HSE06 run on La3Ni4Ga2 [C2/m, No. 12] (remark: doubtful: it includes the strain energy of another functional's geometry) finished: formation energy = -0.51 eV atom⁻¹
HSE06 run on HfTi2VO8, (001) slab, about 10 Å thick (on the ordered crystal's own axes), with S for the outermost O finished: magnetic moment = 0.11 μ_B/atom
r²SCAN run on alpha-trigermanium tetranitride, vanadium-on-Ge substitution (site 2 of 2), 1 in 12 finished: substitutional energy = -1.18 eV
HISS run on HfLi3AuHg [P3m1, No. 156] (remark: doubtful: the cell and its end members may not have kept one structure) finished: excess enthalpy over a mechanical mixture of C2/m HfAu4Hg and C2/m HfLi4Hg = -240.6 meV/atom
r²SCAN+rVV10 run on Zr4CoGa [P4/mcc, No. 124], Zr_Ga (q = 0) center, 24-atom cell, from the pure elements finished: E_f = 2.00 eV
r²SCAN run on WMn2 [Fd-3m, No. 227] finished: a = 6.630 Å
HISS run on Ca2PdCuP2 [P-6m2, No. 187], V_Ca (q = 0) center, 24-atom cell finished: mean density of states in a window of roughly ±0.4 eV centred on EF = 0.317 states/eV per atom
vdW-DF2 run on Ba2LaRuO6 [R-3], In substituting for Ru, 1 in 4 (remark: not the ground state; doubtful: it includes the strain energy of another functional's geometry) finished: substitutional energy = 1.80 eV
CHGNet 0.3.0 (machine-learned potential) run on V4Ru4Ir5(100) surface [I4/m, No. 87], 4.8 Å film finished: γ_surf = 2.04 J m-2
HSE06 run on Nb6MoCr(100) surface [I4/mmm, No. 139], 4.5 Å film (remark: doubtful: the cells may be in different spin or electronic states, so their differences needn't come from the stated change) finished: work function Φ = 4.46 eV
TASK run on hP12-tungsten diboride finished: mean density of states in a window of roughly ±0.4 eV centred on EF = 0.227 states/eV per atom
r²SCAN+D4+SOC run on Sr2Au2Al [Fdd2], (100) surface, 5.4 Å film (remark: doubtful: it includes the strain energy of another functional's geometry) finished: γ_surf = 0.82 J m-2
HSEsol run on ordered In0.8Al0.2P(100) surface [I-4m2, No. 119], 8.2 Å film finished: calculated band gap = 1.89 eV; vs measured: In0.8Al0.2P (P63mc): band gap 1.8 eV (nanostructure, 300 K, broad cathodoluminescence peak assigned to the shell)
r²SCAN run on PdCuF6 [R-3, No. 148], Cd_Cu center, 1 in 4 finished: substitutional energy = -1.83 eV
B1WC run on La6Ni2In2SbS13 [P3, No. 143] (remark: not the ground state) finished: largest local spin magnetic moment μ_spin = 1.401 μB
r²SCAN+rVV10 run on ordered W0.75Mo0.25S0.5Te1.5 [Pmm2, No. 25], Sc_W center (site 3 of 3), 1 in 6 finished: substitutional energy = -1.01 eV
HSE06+D3(BJ) run on ordered GaTe0.125Se0.75S0.125 [P3m1, No. 156], V_Se (q = 0) center (site 5 of 6), 48-atom cell finished: calculated largest eigenvalue gap in the neighborhood of the Fermi level = 0.780 eV, calculated energy of the lowest unoccupied state relative to the highest occupied state = 0.780 eV
SOGGA run on AgCuAl(100) surface [P21/m, No. 11], 8.2 Å film (remark: doubtful: it includes the strain energy of another functional's geometry) finished: γ_surf = 1.43 J m-2
r²SCAN+rVV10 run on Sc4Cu2ZnAl [R-3m], (11-20) surface, 11.6 Å film finished: work function Φ = 3.92 eV
PBEsol run on Ba2In(010) surface [Pnma, No. 62], 8.8 Å film finished: calculated band gap = 0.00 eV
HISS run on Cd3HgSeTe3 [Cm] finished: calculated band gap = 1.12 eV
HSE06 run on TiSn2Pt2Se10 [P3m1, No. 156], Sb_Pt center (site 1 of 2), 1 in 6 (remark: doubtful) finished: net spin magnetisation per cell = 0.500 μB, largest local spin magnetic moment μ_spin = 0.082 μB
HSE06 run on LaCuO2 [P63/mmc, No. 194], Lu_La center, 1 in 8 finished: a = 3.785 Å, c-axis length = 11.40 Å, mean dopant–neighbour distance over the 6 closest atoms = 2.298 Å, volumetric strain based on volume per atom = -2.260 %
r²SCAN+rVV10 run on Nb3S4 [P63/m, No. 176], Sn_Nb center, 1 in 12 finished: substitutional energy = 3.73 eV
optB88-vdW run on In6Se3S2 [C2/m], neutral S vacancy, 33-atom cell, from the pure elements (remark: doubtful: it includes the strain energy of another functional's geometry) finished: E_f = 1.74 eV
WC run on Pd2Au3In8(100) surface [Cmmm, No. 65], 9.2 Å film (remark: doubtful: it includes the strain energy of another functional's geometry) finished: γ_surf = 0.66 J m-2
MS1 run on TiTa4NbGe3 [R3] (remark: doubtful: the cell and its end members may not have kept one structure) finished: excess enthalpy over a mechanical mixture of R3 TiNb5Ge3 and R3 TiTa5Ge3 = 2.428 meV/atom
PBEsol+DMFT run on MnIr8 [I4/mmm] finished: largest lasting magnetic moment of any d shell in the paramagnetic regime = 1.174 μB, max. instantaneous d moment = 2.400 μB
HSE03 run on AgCd2GaSe4(010) surface [Cm, No. 8], 8.4 Å film (remark: doubtful: it includes the strain energy of another functional's geometry) finished: γ_surf = 0.21 J m-2
PBEsol run on CaCu2GaGe(100) surface [Imm2, No. 44], 12.0 Å film finished: γ_surf = 1.13 J m-2
PBEsol run on NbTi3Si3Ge [Pm, No. 6], V_Nb (q = 0) center, 32-atom cell (remark: doubtful: the cell, or its vacuum, may be too small for this result) finished: mean density of states in a window of roughly ±0.4 eV centred on EF = 0.557 states/eV per atom
rVV10+SOC run on ThCrS3(001) surface [Pnma, No. 62], 5.8 Å film (remark: not the ground state) finished: magnetic moment = 0.77 μ_B/atom